Zn$_3$In$_2$S$_6$ [P3m1], +3.6% (0001) biaxial strain; PBE+D3(BJ) (remark: without LO-TO splitting); maximum zone-center phonon frequency (no LO-TO splitting) 372 cm⁻¹
VTaNb$_2$N$_4$ [P-6m2], P-6m2 configuration, 9% heteroatomic pairs; WC (remark: doubtful: it includes the strain energy of another functional's geometry); ΔE$_f$ -1.3 eV atom⁻¹
HfTi5N6 [C2/m]; LDA; density of states N(E) averaged over approximately E$_F$ ± 0.4 eV 0.396 states/eV per atom
Mn$_6$InGaC$_2$ [P4/mmm], -1.5% (001) biaxial strain; PBE; mean atomic volume 11 Å^3/atom
CdHgZn$_2$S$_4$ [P3m1], -1% (0001) biaxial strain; MACE-MPA-0 (machine-learned potential); E$_{strain}$ 1.478 meV per atom; average in-plane stress (tensile positive) -1.030 GPa
Hf2ZrC3 [I4/mmm]; PBEsol (remark: doubtful); unscreened plasma energy averaged over polarisation directions 3.139 eV; ω$_p$ ∥ c 3.141 eV
BiSbSe$_3$ [R3m], +1% (0001) biaxial strain; PET-OMAD-S+D3(BJ) (machine-learned potential) (remark: without LO-TO splitting); maximum zone-center phonon frequency (no LO-TO splitting) 195 cm⁻¹
ZrSSe [P3m1], lattice parameters set to SnSSe values; rSCAN; theoretical direct band gap 1.439 eV
MgPd [Pm-3m], on the lattice of MgAu; PET-MAD-S 1.6 (machine-learned potential) (remark: without LO-TO splitting); maximum zone-center phonon frequency (no LO-TO splitting) 187 cm⁻¹
hexagonal GaN, ε_[11-20] = +1%, uniaxial; vdW-DF-cx (remark: without LO-TO splitting); maximum zone-center phonon frequency (no LO-TO splitting) 658 cm⁻¹ [measured: unstrained GaN (P63mc): highest zone-centre phonon 692 cm⁻¹ (300 K, inelastic x-ray scattering)]
alpha-Ga$_2$O$_3$ [R-3c], ε_[0001] = +1%, uniaxial; PBEsol; m$_h$* (harmonic average over directions) 1.311 m₀; E$_{strain}$ 0.779 meV per atom; axial stress under uniaxial loading (tensile positive) 2.806 GPa
YReFe$_2$Si$_2$ [Cmmm]; LDA; net magnetic moment μ 0.4 μB per atom
RbLuPI [R3m], at 4 GPa; revPBE (remark: doubtful); m$_h$* (harmonic average over directions) 0.893 m₀
SnSi$_4$C$_5$ [R3m], ε_[11-20] = +1.5%, uniaxial; PBEsol; electron effective mass m* 0.37 m₀
Cs2TaNbO6 [Pmm2]; WC (remark: doubtful); electron effective mass m* 0.49 m₀
Rb$_2$ScTa$_2$O$_8$ [P4/mmm], lattice parameters set to Cs$_2$ScTa$_2$O$_8$ values; r2SCAN; density of states N(E) averaged over approximately E$_F$ ± 0.4 eV 0.366 states/eV per atom
InGaSb$_2$ [P3m1]; PBE; wavenumber of the lowest-lying optical phonon at the Brillouin zone centre (negative if imaginary) 33.27 cm⁻¹
Si$_7$C [P-43m], lattice parameters set to Ge$_7$C values; PBE; theoretical bandgap energy 0.0 eV
MgZnO2 [P3m1], -2.25% biaxial strain in the (0001) plane; PBEsol; wavenumber of the lowest-lying optical phonon at the Brillouin zone centre (negative if imaginary) 119.4 cm⁻¹; one-third of the trace of the high-frequency dielectric tensor 3.765; directionally averaged long-wavelength refractive index 1.940
SrCaHf$_2$O$_6$ [P4/mmm]; PBEsol; mean atomic volume 14 Å^3/atom
HfTi$_2$TaSi$_4$ [Pmmm], at 12 GPa; r2SCAN; a 3.575 angstrom; cell length b 4.325 angstrom; c-axis length 7.461 angstrom; D$_{calc}$ 8.170 g cm⁻³; mean NN distance 2.557 angstrom; shortest Si nearest-neighbour distance 2.524 angstrom
InSbSe$_3$, 2D form, lattice parameters set to BiSbSe$_3$ values; optB86b-vdW (remark: doubtful); conduction band minimum below the vacuum level 5.4 eV
La2InPbSi2 [Imm2]; PBEsol; ΔE$_f$ -0.4 eV atom⁻¹
KAsO$_2$ [R-3m]; RPBE; m$_h$* (harmonic average over directions) 2.232 m₀
Pt$_2$GeSi [P2$_1$/c]; MACE-MPA-0 (machine-learned potential); Voigt–Reuss–Hill shear modulus 51.25 GPa; E$_{Hill}$ 139.3 GPa; VRH Poisson's ratio 0.359; longitudinal sound velocity v$_l$ (polycrystalline) 4.284 km/s; transverse wave speed c$_T$ in a polycrystalline solid 2.008 km/s; Debye temperature Θ$_D$ from the average sound velocity 266.9 K
NiAs-type MoN [P63/mmc], +1.5% biaxial strain in the (11-20) plane; rSCAN; density of states N(E) averaged over approximately E$_F$ ± 0.2 eV 0.487 states/eV per atom; average Fermi velocity 6.811 10⁵ m/s
In$_3$Ag$_5$O$_4$ [C2/m]; MACE-MPA-0 (machine-learned potential); ΔE$_f$ -0.3 eV atom⁻¹
RhIrO$_4$ [Cmmm], [100]–[001] shear strain: +2.25%; r2SCAN; mean NN distance 1.957 angstrom; shortest O nearest-neighbour distance 1.939 angstrom; longest O bond length in the first coordination shell 2.004 angstrom
Cd$_2$SSe [P4/nmm]; rev-vdW-DF2; theoretical bandgap energy 0.0 eV
orthorhombic tridymite (SiO$_2$) [C222$_1$], +1% (001) biaxial strain; HSE06; theoretical direct band gap 7.264 eV [measured: unstrained SiO2 (P42/mnm): optical gap 8.75 eV (single crystal, 290 K, optical absorption threshold)]
Ge-IV, at 1 GPa; Tersoff (force field); wavenumber of the lowest-lying optical phonon at the Brillouin zone centre (negative if imaginary) 112.5 cm⁻¹
CoNiAl$_2$ [P4/mmm], at 4 GPa; r2SCAN; mean atomic volume 11 Å^3/atom